Relaxed structures from a DFT study of interstitial Mn in SrTiO3 (Pm-3m)

They can include metastable forms and reference structures, such as a clean host or a free molecule. Learned potentials proposed many of the starting structures, and made any amorphous part.

A periodic cell (MnO78Sr26Ti26, charge +5, atomic moments summing to 2 μB), relaxed in r2SCAN:
131
Lattice="11.72 3.9067 0 0 11.72 -3.9067 3.9067 0 11.72" pbc="T T T"
O 1.768 11.824 -2.332
O 2.034 7.892 -2.109
O 3.886 9.902 -2.076
O 5.715 7.811 -1.955
Ti 5.892 9.707 -1.955
Ti 9.776 9.687 -1.96
Ti 1.94 9.765 -1.956
O 5.994 11.7 -1.955
O 7.791 13.717 -2.001
O 7.845 9.564 -1.91
O 9.648 11.665 -1.924
Ti 9.679 13.55 -1.87
O 11.675 13.624 -1.95
O 1.93 5.926 -0.057
O 1.996 9.901 -0.104
O 2.458 1.916 -0.032
Sr 7.694 3.867 0.037
Sr 3.971 3.956 0.003
O 9.657 5.84 -0.015
O 5.933 5.863 -0.014
Sr 3.909 7.815 -0.014
Sr 7.792 7.793 0.035
Sr 11.707 7.79 0.025
O 9.824 9.721 -0.015
O 5.816 9.766 -0.015
Sr 3.951 11.7 0.02
Sr 7.804 11.664 0.001
Sr 11.689 11.704 -0.006
O 9.673 13.609 0.009
Sr 11.021 3.725 0.154
O 11.72 5.929 1.827
O 11.737 13.714 1.827
O 2.021 3.899 1.867
Ti 1.96 5.901 1.915
O 3.913 5.912 1.88
O 1.926 7.834 1.878
O 9.717 7.815 1.947
Ti 5.859 9.761 1.92
O 7.811 9.8 1.902
Ti 9.78 9.752 1.925
O 5.828 11.726 1.95
O 9.814 11.706 1.947
Ti 5.858 1.945 1.98
Ti 1.972 2.03 2.042
O 5.816 3.913 1.963
Ti 5.862 5.87 1.958
O 7.803 5.871 2.025
Ti 9.752 5.878 1.99
O 5.883 7.833 1.955
O 3.907 9.733 1.959
O 11.736 9.718 1.962
Ti 1.941 9.789 1.959
O 2.025 11.719 1.965
Ti 9.768 13.663 1.969
O 3.938 1.856 2.13
O 9.682 3.907 2.059
O 7.814 13.639 2.086
O 1.86 1.876 3.872
O 5.995 1.948 3.918
Sr 3.93 3.939 3.898
Sr 7.824 3.91 3.891
Sr 11.672 3.896 3.902
O 2.012 5.846 3.855
O 5.809 5.904 3.911
O 9.875 5.899 3.904
Sr 3.897 7.791 3.878
Sr 7.848 7.795 3.887
Sr 11.728 7.833 3.898
O 5.901 9.803 3.906
O 9.741 9.754 3.89
Sr 3.901 11.687 3.929
Sr 7.9 11.692 3.853
Sr 11.725 11.698 3.886
O 9.907 13.679 3.868
O 13.612 13.661 3.863
O 3.92 2.002 5.706
Ti 5.871 1.941 5.803
O 5.923 3.912 5.846
O 9.744 3.906 5.811
Ti 5.874 5.826 5.846
O 7.836 5.933 5.788
Ti 9.807 5.869 5.848
O 9.903 7.803 5.844
O 13.643 7.792 5.817
Ti 5.9 9.672 5.769
Ti 9.79 9.735 5.813
O 11.747 9.828 5.78
Ti 13.679 9.753 5.821
O 3.898 9.875 5.786
O 9.692 11.728 5.82
O 13.765 11.703 5.797
Ti 13.669 13.616 5.821
Ti 9.834 13.683 5.824
O 3.921 5.806 5.879
Ti 13.711 5.848 5.908
O 5.786 7.841 5.941
O 7.847 9.582 5.914
O 6.365 11.748 5.874
O 11.725 13.571 5.853
O 11.77 5.79 5.961
Mn 5.629 12.029 7.487
Sr 3.891 3.97 7.726
Sr 7.888 3.996 7.697
O 5.7 10.138 7.692
O 5.637 1.954 7.813
Sr 11.716 3.886 7.795
O 5.923 5.826 7.801
O 13.904 5.843 7.847
O 9.718 5.867 7.798
Sr 3.856 7.801 7.79
Sr 7.865 7.779 7.785
Sr 11.709 7.841 7.755
O 9.879 9.748 7.798
O 13.64 9.746 7.794
Sr 11.777 11.685 7.796
O 13.588 13.541 7.793
Sr 8.269 11.655 7.859
O 7.883 2.222 9.507
Ti 6.042 2.135 9.582
O 11.735 6.052 9.642
Ti 5.812 5.899 9.732
O 3.919 6.021 9.697
O 5.639 3.914 9.782
O 9.947 3.941 9.753
O 13.549 3.909 9.759
O 7.805 5.74 9.79
Ti 9.695 5.844 9.753
Ti 13.507 5.848 9.776
O 13.97 7.743 9.765
O 4.388 1.324 10.384
O 9.709 1.981 11.697

A periodic cell (MnO78Sr26Ti26, charge +4, atomic moments summing to 2.9 μB), relaxed in r2SCAN:
131
Lattice="11.72 3.9067 0 0 11.72 -3.9067 3.9067 0 11.72" pbc="T T T"
O 1.77 11.819 -2.332
O 2.043 7.892 -2.11
O 3.886 9.903 -2.077
Ti 9.777 9.688 -1.954
Ti 1.944 9.766 -1.951
O 6.006 11.692 -1.955
O 7.792 13.717 -2.006
O 5.704 7.808 -1.945
O 7.845 9.547 -1.894
Ti 5.897 9.711 -1.948
O 9.638 11.661 -1.919
Ti 9.678 13.553 -1.862
O 11.679 13.611 -1.939
O 1.921 5.929 -0.054
O 2.001 9.901 -0.1
O 2.468 1.913 -0.029
O 5.794 1.982 -0.016
Sr 3.969 3.96 0.017
O 9.648 5.838 -0.011
O 5.944 5.858 -0.008
Sr 3.909 7.823 0.005
Sr 11.707 7.796 0.043
O 9.834 9.721 -0.011
O 5.81 9.765 -0.008
Sr 3.953 11.702 0.039
Sr 7.803 11.668 0.016
Sr 11.685 11.708 0.011
O 9.659 13.603 0.017
Sr 7.694 3.869 0.055
Sr 7.79 7.795 0.056
Sr 11.021 3.727 0.166
O 11.723 5.929 1.824
O 11.734 13.734 1.822
O 2.036 3.892 1.869
Ti 1.96 5.906 1.919
O 3.914 5.921 1.873
O 1.903 7.832 1.885
Ti 5.859 9.763 1.928
O 7.811 9.815 1.896
Ti 9.777 9.754 1.932
Ti 1.968 2.03 2.045
Ti 5.856 1.951 1.984
O 5.803 3.906 1.972
O 7.805 5.848 2.04
Ti 5.863 5.879 1.967
Ti 9.751 5.881 1.996
O 5.9 7.829 1.957
O 9.706 7.81 1.952
O 3.903 9.712 1.972
O 11.738 9.695 1.978
Ti 1.944 9.794 1.965
O 2.04 11.722 1.969
O 5.811 11.727 1.961
O 9.833 11.705 1.954
Ti 9.775 13.665 1.975
O 3.94 1.836 2.147
O 9.693 3.897 2.072
O 7.813 13.627 2.106
Sr 7.901 11.691 3.848
O 1.848 1.877 3.876
O 6.008 1.942 3.924
Sr 3.932 3.94 3.904
Sr 7.824 3.914 3.895
Sr 11.671 3.898 3.915
O 2.023 5.847 3.859
O 5.794 5.906 3.918
O 9.888 5.902 3.907
Sr 3.9 7.793 3.873
Sr 7.85 7.795 3.881
Sr 11.73 7.835 3.904
O 5.907 9.799 3.913
O 9.732 9.752 3.895
Sr 3.903 11.685 3.92
Sr 11.727 11.699 3.885
O 9.919 13.68 3.877
O 13.599 13.664 3.87
O 3.919 2.028 5.701
Ti 5.876 1.935 5.808
O 5.939 3.914 5.849
O 9.724 3.91 5.812
O 7.835 5.956 5.783
O 9.915 7.809 5.847
O 13.622 7.799 5.824
Ti 5.904 9.669 5.776
Ti 9.793 9.737 5.816
Ti 13.683 9.748 5.823
O 3.896 9.887 5.781
O 11.745 9.852 5.776
O 9.681 11.732 5.827
O 13.776 11.708 5.8
Ti 13.674 13.615 5.829
Ti 9.837 13.688 5.827
O 3.92 5.8 5.894
Ti 5.879 5.822 5.851
Ti 13.717 5.845 5.911
Ti 9.818 5.87 5.853
O 7.845 9.577 5.926
O 6.37 11.75 5.877
O 11.725 13.565 5.868
O 11.767 5.781 5.98
O 5.772 7.843 5.95
Mn 5.631 12.027 7.49
Sr 3.892 3.969 7.725
Sr 7.892 3.995 7.689
O 5.694 10.135 7.694
O 5.626 1.96 7.821
Sr 11.722 3.886 7.79
O 5.934 5.821 7.808
O 9.709 5.866 7.804
Sr 3.856 7.799 7.793
Sr 7.871 7.777 7.785
Sr 11.712 7.842 7.752
O 9.883 9.748 7.804
O 13.63 9.747 7.799
Sr 11.778 11.689 7.798
O 13.597 13.539 7.801
O 13.909 5.843 7.851
Sr 8.272 11.655 7.869
O 7.882 2.232 9.503
Ti 6.042 2.138 9.588
O 11.736 6.062 9.64
Ti 5.812 5.904 9.738
O 3.919 6.029 9.692
O 5.633 3.916 9.792
O 9.957 3.941 9.759
O 13.542 3.912 9.766
O 7.806 5.731 9.804
Ti 9.692 5.848 9.76
Ti 13.508 5.85 9.78
O 13.982 7.739 9.773
O 4.39 1.324 10.393

A periodic cell (MnO78Sr26Ti26, charge +7), relaxed in r2SCAN with forces of up to 0.15 eV/Å left:
131
Lattice="11.72 3.9067 0 0 11.72 -3.9067 3.9067 0 11.72" pbc="T T T"
Sr 11.616 15.509 -3.763
O 2.028 7.788 -2.074
O 3.896 9.81 -1.972
O 1.906 11.724 -1.959
O 7.77 13.72 -2.044
O 5.779 7.827 -1.891
O 7.794 9.71 -1.877
Ti 1.939 9.822 -1.947
Ti 5.851 9.783 -1.913
Ti 9.733 9.783 -1.911
O 5.885 11.738 -1.904
O 9.667 11.72 -1.935
O 11.704 13.608 -1.894
Ti 9.721 13.655 -1.945
O 2.196 1.993 -0.023
Sr 7.813 3.917 0.016
Sr 3.944 3.97 0.03
O 1.916 5.804 -0.012
O 5.908 5.87 0.041
O 9.63 5.852 0.034
Sr 3.924 7.846 0.033
Sr 7.801 7.828 0.023
O 1.998 9.73 -0.013
O 9.801 9.777 0.01
Sr 3.878 11.686 0.001
Sr 7.813 11.689 -0.002
Sr 11.678 11.748 0.021
O 9.67 13.632 0.001
Sr 11.618 7.846 0.08
O 5.81 9.782 0.052
O 11.725 5.883 1.83
Ti 5.823 1.959 1.884
O 5.807 3.905 1.94
Ti 5.875 5.832 1.934
Ti 9.766 5.865 1.931
O 1.945 7.797 1.933
Ti 1.949 9.752 1.938
O 7.8 9.804 1.947
O 1.996 11.718 1.939
Ti 9.781 13.659 1.911
O 11.73 13.657 1.897
Ti 1.947 1.982 2.026
O 1.977 3.904 1.961
O 9.78 3.903 1.999
Ti 1.953 5.871 1.996
O 3.909 5.881 1.952
O 5.878 7.791 2.029
O 9.734 7.826 1.958
O 3.905 9.73 2.014
Ti 5.851 9.707 1.989
O 11.725 9.746 1.997
Ti 9.759 9.775 1.974
O 9.797 11.721 1.952
O 3.9 1.916 2.09
O 7.797 5.83 2.068
O 5.808 11.735 2.068
O 7.804 13.635 2.075
Sr 7.857 11.687 3.845
O 1.852 1.955 3.897
O 5.954 2.05 3.945
Sr 3.851 3.926 3.881
Sr 7.881 3.915 3.874
Sr 11.715 3.904 3.916
O 1.997 5.872 3.917
O 9.844 5.925 3.894
Sr 3.895 7.807 3.906
Sr 7.849 7.82 3.9
Sr 11.728 7.871 3.904
O 9.719 9.813 3.918
Sr 3.82 11.638 3.888
Sr 11.742 11.739 3.861
O 9.844 13.694 3.921
O 13.618 13.664 3.913
O 5.832 5.697 4.03
O 5.879 9.682 3.964
Ti 5.849 1.852 5.74
O 3.895 2.067 5.712
O 9.87 3.913 5.745
Ti 13.668 5.864 5.847
Ti 9.862 5.987 5.764
O 9.868 7.87 5.828
O 3.922 9.879 5.841
O 11.69 9.961 5.813
O 6.098 11.724 5.798
Ti 9.949 13.683 5.838
O 11.748 5.837 5.891
Ti 5.866 5.868 5.853
O 7.851 5.888 5.878
O 13.545 7.84 5.851
O 7.803 9.619 5.915
Ti 5.905 9.707 5.888
Ti 9.752 9.849 5.862
Ti 13.621 9.825 5.86
O 13.819 11.72 5.857
O 9.471 11.793 5.859
Ti 13.748 13.683 5.865
O 3.952 5.72 5.996
O 5.796 7.723 6.049
O 11.714 13.491 5.962
O 6.041 3.757 6.395
Sr 8.483 4.121 7.607
Sr 3.435 3.985 7.747
Sr 11.827 3.936 7.764
O 13.726 5.833 7.834
O 9.862 5.994 7.832
Sr 11.654 7.849 7.827
Sr 3.837 7.851 7.841
Sr 7.895 7.856 7.829
O 5.81 9.824 7.812
O 9.798 9.791 7.829
O 13.557 9.789 7.822
O 13.711 13.657 7.825
O 5.267 2.031 7.872
Sr 7.836 11.657 7.898
Sr 11.73 11.693 7.867
O 6.034 5.331 7.982
Mn 6.084 3.504 8.23
O 7.302 2.643 9.092
O 5.261 3.849 9.704
O 3.896 6.008 9.684
O 9.847 3.896 9.77
O 13.5 3.869 9.773
O 7.81 5.758 9.823
Ti 13.57 5.843 9.802
Ti 9.757 5.913 9.789
O 11.706 5.936 9.777
O 13.743 7.797 9.799
Ti 5.829 5.993 9.875
Ti 5.618 1.72 9.988
O 3.825 1.644 10.055
O 9.552 1.965 11.683

A periodic cell (MnO36Sr12Ti12, charge +7), relaxed in HSE06 with forces of up to 0.22 eV/Å left:
61
Lattice="3.9067 7.8133 3.9067 3.9067 3.9067 -7.8133 -3.9067 7.8133 -3.9067" pbc="T T T"
O 0.022 9.687 -9.681
Ti 1.964 9.753 -9.688
O 1.914 11.743 -9.617
O 2.17 15.432 -9.212
Sr 3.887 7.833 -7.828
Sr 0.065 7.865 -7.805
O 2.025 9.746 -7.763
Sr -0.055 11.676 -7.83
O 1.33 13.79 -7.731
Mn 2.157 15.213 -7.384
O 3.344 14.382 -6.56
Ti 1.934 5.877 -6.013
O 3.862 5.91 -6.036
O -1.85 7.829 -5.853
O 1.845 7.797 -5.887
Ti 1.973 9.726 -5.877
Ti -1.845 9.811 -5.865
O 0.006 9.887 -5.906
O 2.183 11.736 -5.88
O 1.36 15.573 -5.94
O 0.03 5.797 -5.803
O 3.943 9.599 -5.683
O 5.792 11.629 -5.734
O -0.086 13.387 -5.58
Ti 1.689 13.432 -5.627
Sr 3.406 7.817 -3.974
O 5.635 13.679 -3.977
Sr 0.078 3.951 -3.93
O 1.982 5.784 -3.861
O -1.846 5.986 -3.868
Sr -0.002 7.777 -3.884
O 1.836 9.726 -3.888
O -1.874 9.787 -3.853
Sr 3.875 11.664 -3.855
O 2.134 13.744 -3.929
Sr -0.035 11.602 -3.751
O 6.074 9.183 -3.723
Ti -2.017 9.639 -2.063
O 5.895 11.652 -2.068
O 1.803 3.841 -1.954
Ti 1.866 5.783 -2.002
Ti 1.93 9.707 -1.963
O 3.906 9.821 -2.012
O 2.063 11.679 -2.018
O -1.844 3.89 -1.945
O 0.015 5.918 -1.884
O 2.013 7.758 -1.884
O 0.07 13.664 -1.949
Ti 2.073 13.815 -1.938
O -0.004 9.703 -1.833
Ti 5.868 9.867 -1.837
Sr 0.699 11.913 -0.165
Sr 0.068 7.765 -0.026
O 5.823 9.717 -0.005
Sr 0.057 15.567 -0.009
Sr 3.834 7.784 0.063
O 1.999 9.708 0.076
O 1.894 5.674 0.168
Ti 1.939 5.879 1.938
Ti 2.194 9.78 1.95
O 3.93 9.628 2.065

A periodic cell (MnO36Sr12Ti12, charge +7), relaxed in HSE06 with forces of up to 0.18 eV/Å left:
61
Lattice="3.9067 7.8133 3.9067 3.9067 3.9067 -7.8133 -3.9067 7.8133 -3.9067" pbc="T T T"
Ti 1.816 13.533 -9.824
O 0.022 9.666 -9.673
O 1.854 11.712 -9.626
O 2.123 15.478 -9.307
Sr 3.904 7.816 -7.809
Sr 0.073 7.866 -7.846
O 2.019 9.731 -7.754
Sr 3.919 11.645 -7.787
Sr -0.04 11.7 -7.82
O 1.376 13.784 -7.731
Mn 2.206 15.339 -7.485
O 3.344 14.44 -6.558
Ti 1.877 5.867 -5.979
O 3.836 5.901 -6.026
Ti 1.979 9.75 -5.954
O 1.351 15.666 -5.963
O -1.821 7.835 -5.862
Ti 5.841 9.793 -5.874
O 0.003 9.925 -5.875
O 2.163 11.747 -5.857
O 1.796 7.822 -5.804
Ti -1.832 9.825 -5.839
O 3.912 9.627 -5.686
O 5.787 11.647 -5.731
Ti 1.684 13.482 -5.694
O -0.094 13.378 -5.55
Sr 3.432 7.799 -3.987
O 5.635 13.706 -3.954
O 2.175 13.765 -3.951
Sr 0.135 3.922 -3.919
O -1.838 5.967 -3.869
Sr -0.049 7.763 -3.886
Sr 3.917 11.669 -3.883
O 1.982 5.764 -3.833
O 6.102 9.336 -3.784
O -1.88 9.769 -3.829
O 1.806 9.8 -3.804
Sr -0.062 11.617 -3.742
O 2.109 11.481 -2.17
O -1.829 3.884 -1.97
Ti -1.874 5.847 -1.952
Ti 1.9 5.765 -1.976
O 3.911 9.759 -2.019
O 5.88 11.65 -2.045
O 0.129 13.663 -1.983
Ti 2.04 13.877 -2.029
O 1.774 3.842 -1.926
O 0 5.932 -1.871
O 2.035 7.72 -1.891
O 3.927 13.559 -1.878
O 0.019 1.8 -1.818
O -0.026 9.623 -1.756
Ti 1.795 9.572 -1.834
Ti 5.98 9.845 -1.832
Sr 0.761 11.885 -0.213
O 5.834 9.734 0.017
Sr 0.04 15.553 0.011
Sr 3.862 7.772 0.06
O 2.01 9.689 0.079
O 1.883 5.7 0.17
Ti 2.196 9.771 1.982

A periodic cell (MnO36Sr12Ti12, charge +5, net moment 2 μB), relaxed in HSE06 with forces of up to 0.12 eV/Å left:
61
Lattice="3.9067 7.8133 3.9067 3.9067 3.9067 -7.8133 -3.9067 7.8133 -3.9067" pbc="T T T"
Ti 1.813 9.707 -9.788
O 1.793 11.69 -9.755
Ti 1.814 13.526 -9.752
Sr 3.778 7.746 -7.789
Sr 0.041 7.84 -7.799
O 1.976 9.799 -7.808
Sr -0.066 11.669 -7.793
O 1.75 13.618 -7.787
O 3.966 13.981 -6.126
Ti 1.97 9.692 -5.965
Ti 2.168 13.874 -6.037
O 3.856 5.941 -5.91
Ti -2.006 9.766 -5.948
Ti 5.801 9.763 -5.855
O -0.049 9.879 -5.923
O 5.751 11.785 -5.936
O 1.692 15.622 -5.864
O 2.048 3.915 -5.844
O 5.808 7.829 -5.773
O 3.891 9.67 -5.804
O 2.448 11.784 -5.79
O 3.875 17.422 -5.823
O 0.042 5.789 -5.664
Ti 1.934 5.836 -5.728
O 1.866 7.872 -5.744
O 0.494 13.039 -5.168
Mn 1.656 12.064 -4.239
Sr 3.916 7.847 -3.985
O 1.726 10.229 -4.038
Sr -0.09 7.871 -3.927
O -2.092 9.636 -3.941
O 5.942 9.809 -3.928
Sr 4.337 11.727 -3.865
Sr 7.78 11.746 -3.925
O 2.481 13.605 -3.944
O 5.803 13.738 -3.945
O 2.168 5.836 -3.83
Sr -0.753 11.522 -3.783
O 1.711 11.86 -2.403
O -0.036 6.035 -2.077
O 3.855 9.943 -2.122
O 0.013 13.761 -2.071
O 2.026 15.62 -2.079
O 1.786 3.921 -1.953
Ti 1.699 5.847 -1.96
O 2.067 7.859 -2.048
O -0.07 9.695 -1.959
Ti 5.789 9.79 -1.952
O -1.791 3.967 -1.949
Ti 1.909 9.707 -1.928
Ti 1.956 13.805 -1.884
Sr -0.015 11.809 -0.161
O 1.99 9.917 -0.145
O 1.859 13.649 -0.052
O 1.854 5.891 -0.049
Sr 0.009 7.826 -0.03
Sr 3.83 7.791 0.02
O 5.769 9.783 -0.049
Sr 3.884 11.689 0.004
O 3.874 9.677 1.881
Ti 1.992 9.798 1.974

A periodic cell (MnO36Sr12Ti12, charge +4, net moment 3 μB), relaxed in HSE06 with forces of up to 0.15 eV/Å left:
61
Lattice="3.9067 7.8133 3.9067 3.9067 3.9067 -7.8133 -3.9067 7.8133 -3.9067" pbc="T T T"
Ti 1.811 9.72 -9.778
O 1.784 11.697 -9.754
Ti 1.825 13.549 -9.756
Sr 0.034 7.831 -7.79
Sr 3.78 7.759 -7.788
O 1.979 9.792 -7.814
Sr -0.056 11.689 -7.774
O 1.751 13.631 -7.792
O 3.956 13.957 -6.108
O -0.067 9.882 -5.951
Ti 2.128 13.856 -6.019
O 2.056 3.916 -5.851
O 3.86 5.954 -5.918
Ti -2.004 9.75 -5.948
Ti 1.971 9.707 -5.937
Ti 5.816 9.774 -5.859
O 5.737 11.783 -5.935
O 1.701 15.624 -5.875
O 5.824 7.826 -5.782
O 1.867 7.866 -5.765
O 3.896 9.655 -5.809
O 2.416 11.755 -5.812
O 3.874 17.417 -5.814
Ti 1.935 5.848 -5.731
O 0.054 5.8 -5.649
O 0.5 13.058 -5.195
Mn 1.7 12.031 -4.197
Sr 3.913 7.861 -3.987
O 1.723 10.134 -4.026
Sr -0.077 7.895 -3.94
O -2.084 9.646 -3.942
O 5.946 9.815 -3.936
Sr 4.344 11.733 -3.858
O 2.458 13.626 -3.917
O 5.803 13.736 -3.945
O 2.182 5.841 -3.832
Sr -0.744 11.542 -3.811
O 1.754 11.835 -2.306
O -0.037 6.047 -2.094
O 2.071 7.861 -2.053
O 3.873 9.93 -2.121
O -0.007 13.784 -2.081
O 2.02 15.621 -2.066
O 1.771 3.927 -1.962
O -1.791 3.964 -1.955
Ti 1.7 5.859 -1.966
O -0.078 9.685 -1.943
Ti 1.913 9.735 -1.95
Ti 5.794 9.789 -1.946
Ti 1.935 13.77 -1.889
Sr -0.007 11.788 -0.165
O 1.845 5.897 -0.058
O 5.755 9.781 -0.054
O 1.991 9.904 -0.143
Sr 0.006 7.831 -0.023
Sr 3.833 7.783 0
Sr 3.872 11.692 -0.006
O 1.843 13.659 -0.047
O 3.868 9.668 1.884
Ti 1.979 9.805 1.959
Sr 3.886 7.845 3.882

A periodic cell (MnO36Sr12Ti12, charge +3, net moment 4 μB), relaxed in HSE06 with forces of up to 0.12 eV/Å left:
61
Lattice="3.9067 7.8133 3.9067 3.9067 3.9067 -7.8133 -3.9067 7.8133 -3.9067" pbc="T T T"
Ti 1.955 9.675 -9.685
Ti 1.953 13.748 -9.697
Sr -0.026 11.734 -7.878
Sr 3.866 7.747 -7.805
Sr -0.01 7.787 -7.77
O 1.908 9.796 -7.85
O 1.965 13.653 -7.843
Sr 3.884 15.669 -7.808
O 3.907 9.682 -5.969
Ti -1.993 9.846 -5.964
Ti 1.933 5.853 -5.872
O 3.905 5.888 -5.873
O 1.937 7.814 -5.885
Ti 1.943 9.81 -5.873
O 2.05 11.724 -5.867
O 5.713 11.721 -5.883
O 0.005 13.549 -5.882
Ti 1.935 13.665 -5.871
Ti 5.798 13.677 -5.906
O 3.873 13.787 -5.857
O 1.828 15.613 -5.873
O 3.864 17.509 -5.897
O -1.9 7.812 -5.751
O 0.015 9.828 -5.844
Sr 7.198 11.685 -3.955
Sr 0.005 3.961 -3.937
O 1.974 5.838 -3.907
O -1.954 5.973 -3.91
Mn -1.968 7.808 -3.916
Sr 0.585 7.835 -3.88
Sr 3.952 7.822 -3.918
O -1.98 9.644 -3.923
O 5.74 9.735 -3.918
O 2.043 9.787 -3.916
Sr -0.012 11.665 -3.934
Sr 3.827 11.699 -3.916
O 1.913 13.683 -3.897
O 5.811 13.684 -3.926
O 1.969 17.54 -3.891
O -2.033 7.804 -2.082
O -1.908 3.927 -2.001
O 2.07 7.802 -1.951
O 0.003 9.683 -2.008
Ti 5.833 9.709 -1.963
O -1.902 11.691 -2.006
Ti 1.914 13.589 -2.044
O 3.883 13.636 -1.959
O 1.879 3.876 -1.926
Ti 1.978 5.844 -1.93
O 0.004 5.917 -1.94
Ti 1.978 9.773 -1.902
O 3.878 9.841 -1.866
O 1.875 11.739 -1.92
O 5.849 11.71 -1.949
O -0.029 13.747 -1.918
O 1.997 5.851 -0.017
Sr 0.001 7.808 -0.032
Sr 3.871 7.807 0.009
O 1.881 9.764 -0.003
Ti 1.891 5.842 1.88
O 3.875 9.698 1.92

A periodic cell (MnO36Sr12Ti12, charge +2, net moment 3 μB), relaxed in HSE06 with forces of up to 0.13 eV/Å left:
61
Lattice="3.9067 7.8133 3.9067 3.9067 3.9067 -7.8133 -3.9067 7.8133 -3.9067" pbc="T T T"
Ti 1.952 9.698 -9.712
Ti 1.948 13.721 -9.721
O 1.915 9.792 -7.85
Sr -0.023 11.727 -7.876
Sr 3.868 7.748 -7.815
Sr -0.013 7.794 -7.772
O 1.955 13.664 -7.841
Sr 3.883 15.669 -7.819
O 3.907 9.673 -5.969
Ti 1.933 5.854 -5.871
O 3.897 5.898 -5.874
O 1.931 7.813 -5.896
Ti -1.993 9.823 -5.937
O 0.024 9.842 -5.856
Ti 1.945 9.808 -5.887
O 2.067 11.723 -5.875
O 5.706 11.721 -5.899
O 0.007 13.537 -5.875
Ti 1.934 13.666 -5.871
Ti 5.798 13.685 -5.907
O 3.872 13.799 -5.865
O 1.811 15.613 -5.865
O 3.856 17.493 -5.884
O 1.949 3.897 -5.845
O -1.904 7.811 -5.803
Sr 7.2 11.685 -3.961
Sr 0.003 3.961 -3.927
O 1.982 5.835 -3.907
O -1.962 5.921 -3.909
Mn -1.97 7.808 -3.917
Sr 0.587 7.837 -3.874
Sr 3.948 7.815 -3.923
O -1.972 9.695 -3.924
O 5.738 9.724 -3.916
O 2.046 9.798 -3.917
Sr -0.012 11.664 -3.923
Sr 3.83 11.707 -3.911
O 1.923 13.672 -3.898
O 5.803 13.686 -3.925
O 1.963 17.544 -3.89
O -1.904 3.926 -1.987
O -2.029 7.805 -2.03
O 0.012 9.694 -1.992
O -1.905 11.692 -1.995
Ti 1.917 13.615 -2.02
O 3.891 13.626 -1.958
O 1.876 3.876 -1.94
Ti 1.976 5.836 -1.929
O 0.012 5.912 -1.938
O 2.078 7.801 -1.934
Ti 5.83 9.713 -1.949
Ti 1.977 9.783 -1.908
O 3.878 9.85 -1.865
O 1.878 11.738 -1.932
O -0.037 13.736 -1.934
O 1.992 5.837 -0.018
Sr -0.004 7.811 -0.042
Sr 3.875 7.805 0.018
O 1.886 9.779 -0.002
Ti 1.891 5.832 1.885
O 3.868 9.704 1.917

A periodic cell (MnO36Sr12Ti12, charge +1, net moment 2 μB), relaxed in HSE06:
61
Lattice="3.9067 7.8133 3.9067 3.9067 3.9067 -7.8133 -3.9067 7.8133 -3.9067" pbc="T T T"
Ti 1.938 9.7 -9.716
Ti 1.946 13.717 -9.725
Sr -0.036 11.73 -7.87
Sr -0.007 7.792 -7.78
Sr 3.862 7.754 -7.819
O -1.913 9.723 -7.797
O 1.89 9.796 -7.847
O 1.975 13.659 -7.84
Sr 3.879 15.657 -7.821
O 3.901 9.682 -5.983
Ti 1.93 5.852 -5.874
O 3.903 5.888 -5.856
O 1.94 7.813 -5.902
Ti -1.991 9.819 -5.937
Ti 1.944 9.808 -5.895
O 2.052 11.723 -5.87
O 5.719 11.721 -5.911
O 0.008 13.553 -5.895
Ti 1.931 13.666 -5.877
Ti 5.797 13.686 -5.91
O 1.828 15.615 -5.869
O 3.868 17.509 -5.908
O 1.944 3.896 -5.837
O -1.919 7.81 -5.8
O 0.019 9.826 -5.83
O 3.873 13.786 -5.842
Sr 7.191 11.683 -3.958
Sr 0.003 3.957 -3.925
O 1.968 5.833 -3.904
O -1.933 5.922 -3.907
Mn -1.966 7.808 -3.912
Sr 0.59 7.841 -3.882
Sr 3.957 7.809 -3.923
O -1.995 9.695 -3.924
O 5.723 9.726 -3.919
O 2.064 9.795 -3.909
Sr -0.011 11.674 -3.925
Sr 3.818 11.71 -3.917
O 1.907 13.681 -3.895
O 5.82 13.69 -3.926
O -1.909 3.925 -1.983
O -2.008 7.804 -2.024
O 0.012 9.707 -2.014
O -1.914 11.694 -1.991
Ti 1.914 13.618 -2.021
O 3.89 13.635 -1.975
O 1.886 3.876 -1.944
Ti 1.968 5.835 -1.926
O 0.014 5.899 -1.919
O 2.066 7.804 -1.926
Ti 5.823 9.712 -1.949
Ti 1.976 9.782 -1.913
O 1.889 11.738 -1.934
O -0.035 13.726 -1.908
O 3.887 9.842 -1.846
O 2.017 5.83 -0.016
Sr -0.005 7.809 -0.04
Sr 3.873 7.804 0.011
O 1.866 9.786 -0.005
Ti 1.888 5.83 1.887
O 3.872 9.714 1.9
